Computed values

According to GGA-PBEsol, alpha-quartz SiO2 [P3121] (+0.75% biaxial strain in the (0001) plane) has a lattice constant a of 4.996 Å, a lattice constant c of 5.448 Å, a density of 2.542 g/cm³, a mean distance to the nearest neighbour of 1.621 Å, a shortest distance from Si to its first shell of neighbours of 1.621 Å and a longest distance from Si to its first shell of neighbours of 1.624 Å. Experimentally, unstrained SiO2 (P3221) has a = 4.914, c = 5.406 Å (diffraction). Experimentally, unstrained SiO2 (β-quartz (low-temperature, trigonal), P3121) has a density of 2.65 g/cm³ (298 K).
At the PBEsol+D3 level, BPS4 [I222] shows a lowest optical phonon at the zone centre (negative if imaginary) of 96.14 cm⁻¹.
At the GGA-PBE level, WHfO$_5$ [Pm] (+0.75% uniaxial strain parallel to [100]) shows a volume of 14.1 Å³/atom.
At the AM05 level, C14 Laves phase Fe$_2$Ti (-4.5% biaxial strain in (0001), no Poisson relaxation) shows a density of states within about 0.4 eV of the Fermi level of 1.205 states/eV per atom, a spin polarisation near the Fermi level of -2.31 % and a largest spin moment on one atom of 0.582 μB. In the lab, Fe2Ti (P63/mmc) shows an ordered moment of 1.4 μB (for Fe, the largest, on the 6h site, at 4 K).
At the DFT-LDA level, a free-standing 2D crystal of GeAs$_2$STe$_3$ shows a calculated smallest direct gap of 0.375 eV.
At the GGA-PBE level, Cu$_3$Ir [R-3m] shows a formation energy of 0.05 eV/atom.
At the GGA-PBEsol level, AgTa [Cmmm] shows a density of states within about 0.2 eV of the Fermi level of 0.684 states/eV per atom and a mean Fermi velocity of 5.589 10⁵ m/s.
At the GGA-PBEsol level, MgZn4S5 [R3m] (-2.4% uniaxial strain along [11-20]) shows a volume of 19.7 Å³/atom.